Calculated properties

We ran r2SCAN on Nb6BiSb [Pm-3] and found that its D(E) averaged from about 0.4 eV below to about 0.4 eV above EF is 0.603 states/eV per atom, its shear modulus (VRH average) is 78.06 GPa, its E_Hill is 203.7 GPa, its mixing enthalpy with respect to Pm-3n Nb3Sb and Pm-3n Nb3Bi is 2.209 meV per atom, its Poisson's ratio from the Hill-averaged bulk and shear moduli is 0.305 and its polycrystalline longitudinal sound velocity is 5.323 km/s.

When a tantalum substitutional on titanium (Ta_Ti) in TiNiSi2 [Pmmm] (+1.5% equibiaxial strain parallel to (010), a {110} plane of the underlying tetragonal lattice, Ta doping level 12.5%) is calculated with PBE, the D(E) averaged from about 0.4 eV below to about 0.4 eV above EF is 0.509 states/eV per atom.

When Co2PtNi3Si6 [Pm] is calculated with PBE, the D(E) averaged from about 0.4 eV below to about 0.4 eV above EF is 0.284 states/eV per atom.

We ran rSCAN on bcc W and found that its D(E) averaged from about 0.4 eV below to about 0.4 eV above EF is 0.441 states/eV per atom, its free-carrier plasma energy averaged over all directions is 7.450 eV and its direction-averaged ρλ is 8.918 10⁻¹⁶ Ω m². As measured, W (Im-3m) has a plasma energy of 6.41 eV (Drude fit by eye to infrared optical constants). As measured, W (Im-3m) has a product of resistivity and mean free path of 10.1 10⁻¹⁶ Ω m² (film, by Fuchs' model, Fuchs-Sondheimer fit of resistivity against thickness).

We ran revPBE on ScHfCu2 [P4/mmm] and found that its D(E) averaged from about 0.4 eV below to about 0.4 eV above EF is 0.978 states/eV per atom.

When a neutral vacant niobium site (Va_Nb) in NbCo2 [Fd-3m] (simulation box of 24 atoms) is calculated with PBE, the D(E) averaged from about 0.4 eV below to about 0.4 eV above EF is 1.418 states/eV per atom, the electron spin polarization in an energy window around EF is -0.39 %, the total magnetization of the cell is 0.144 μ_B and the maximum local spin moment is 0.020 μ_B.

When Pd5InAs [P4/mmm] is calculated with PBE, the D(E) averaged from about 0.4 eV below to about 0.4 eV above EF is 0.238 states/eV per atom.

When a neutral vacant tellurium site (Va_Te) (site 1 of 4) in In2Te3 [Immm] (simulation box of 30 atoms) is calculated with r2SCAN, the D(E) averaged from about 0.4 eV below to about 0.4 eV above EF is 0.440 states/eV per atom.

We ran PBE on W3MoGeSi7 [I4mm] and found that its D(E) averaged from about 0.4 eV below to about 0.4 eV above EF is 0.157 states/eV per atom.

We ran PBEsol on a fluorine substitutional on oxygen (F_O) (next to 2 Ru and 1 W) in RuWO5 [Amm2] (x_F = 20%) and found that its D(E) averaged from about 0.4 eV below to about 0.4 eV above EF is 0.327 states/eV per atom.

When a neutral vacant nickel site (Va_Ni) (site 1 of 2) in Ti6Ni7Ga16 [Fm-3m] (simulation box of 29 atoms) is calculated with LDA, the D(E) averaged from about 0.4 eV below to about 0.4 eV above EF is 0.508 states/eV per atom.

We ran PBE on GaAlNAs [Pmc21] and found that its D(E) averaged from about 0.4 eV below to about 0.4 eV above EF is 0.033 states/eV per atom.

We ran r2SCAN on neutral antisite germanium on the rhodium sublattice (Ge_Rh) in B20-type RhGe (simulation box of 32 atoms) and found that its D(E) averaged from about 0.4 eV below to about 0.4 eV above EF is 0.358 states/eV per atom.

We ran PBE on Pt4Pd2Si3 [Amm2] and found that its D(E) averaged from about 0.4 eV below to about 0.4 eV above EF is 0.216 states/eV per atom.

When PdPt2Au2Ag [Amm2] is calculated with PBEsol, the D(E) averaged from about 0.4 eV below to about 0.4 eV above EF is 0.576 states/eV per atom and the mixing enthalpy with respect to Amm2 Pt3Au2Ag and Amm2 Pd3Au2Ag is 6.491 meV per atom.

We ran PBE on BaPtSi3 [I4mm] and found that its D(E) averaged from about 0.4 eV below to about 0.4 eV above EF is 0.314 states/eV per atom.